First-principles data

Ba4B2ON4 (Cmce) was studied in r2SCAN meta-GGA, where its E_f equals -1.5 eV per atom. Within r2SCAN meta-GGA, CoGeO3 (C2/c) is found to have a volumetric mass density of 5.43 g/cm3, an energy above the convex hull of competing phases of 30 meV/atom and an atomization energy per atom of 4.96 eV per atom. half-Heusler TiFeSb was studied in r2SCAN meta-GGA, where its μ_0M (r2SCAN) equals 0.21 T. Cu₂ZnIn₂S₅ (Cm) was studied in r2SCAN meta-GGA, where its calculated band-gap energy equals 0.3 eV. Within r²SCAN+rVV10, InGaSeS₂ (R3m) is found to have a net magnetic moment μ of 0.0 Bohr magnetons per atom. Ca₃ScAl₈ (P4̄m2) was studied in r2SCAN meta-GGA, where its volumetric mass density equals 2.60 g/cm3, its energy above the convex hull of competing phases equals 23 meV/atom, its atomization energy per atom equals 3.63 eV per atom and its electronic DOS g(E_F) equals 0.43 per eV per atom. hexagonal delafossite YCuO₂ was studied in r2SCAN meta-GGA, where its shear modulus equals 36 GPa and its elastic modulus equals 100 GPa. Within HSE06 hybrid DFT, Mg₂AlSbN₄ (Pmn2₁) is found to have a calculated band-gap energy of 3.1 eV. Within r2SCAN meta-GGA, MgTe6O13 (R-3) is found to have an E_f of -1.3 eV per atom. Experiment gives MgTe6O13 (R-3) a formation enthalpy of -2526 kJ/mol, or -1.309 eV per atom (at 298 K, by acid-solution calorimetry). two-layer pseudowollastonite (calcium metasilicate) was studied in diffusion Monte Carlo on cohesion (with LDA's fixed nodes, against r²SCAN), where its cohesive energy correction ΔE_coh from diffusion quantum Monte Carlo equals -0.02 eV per atom. Within r2SCAN meta-GGA, a (112̄0)-oriented surface of YGa₂ (P6/mmm) is found to have a work function Φ of 4.3 eV. Within r2SCAN meta-GGA, BaSrYSbO6 (F-43m) is found to have a volumetric mass density of 6.02 g/cm3, an energy above the convex hull of competing phases of 27 meV/atom and an atomization energy per atom of 5.68 eV per atom. Within r²SCAN+U, ZnNi₄O₈ (R3̄m) is found to have a V/N of 11 Å³/atom. Within r²SCAN+U, MnBO₃ (C2/c) is found to have an E_f of -2.3 eV per atom. A (401̄)-oriented surface of Fe₈Co₂Ga (C2/m) was studied in r2SCAN meta-GGA, where its work function Φ equals 4.0 eV. Within r2SCAN meta-GGA, a (111)-oriented surface of half-Heusler ScNiBi (F4̄3m) (spin polarisation off) (remark: may be polar) is found to have a surface energy of 1.5 J/m^2. Within r2SCAN meta-GGA, Sc₃AlO₆ (R3̄) is found to have an E_f of -3.7 eV per atom. Within HSE06 hybrid DFT, CePa2O7 (R-3m) is found to have a V/N of 13 Å³/atom. α-GeTe (R3m) was studied in HSE06 hybrid DFT, where its bulk modulus K at the HSE06 level equals 35 GPa, its elastic shear modulus μ at the HSE06 level equals 27 GPa and its HSE06 Young's modulus equals 64 GPa. As measured, it has a bulk modulus of 38.7 GPa (rhombohedral, ceramic, 300 K, derived from ultrasonic sound velocities), a shear modulus of 20 GPa (resonant ultrasound spectroscopy at room temperature) and a Young's modulus of 50.9 GPa (resonant ultrasound spectroscopy at room temperature). Dy₂AlS (Cmcm) was studied in r2SCAN meta-GGA, where its incompressibility equals 80 GPa. Within r2SCAN meta-GGA, a (110)-oriented surface of K₂LiVO₄ (C2/m) is found to have a surface energy of 0.3 J/m^2. Within TASK, Rb2LiNbS4 (P-1) is found to have a calculated E_g^dir − E_g (TASK) of 0.03 eV. Within r2SCAN meta-GGA, Na2MnO3 (C2/m) is found to have a V/N of 10 Å³/atom. Within derived from VASP (r²SCAN) and from the RPA on formation and cohesion (on r²SCAN's orbitals), Zr₂ZnC (P6₃/mmc) is found to have an absolute difference between the RPA and DFT formation energies of 0.001 eV per atom.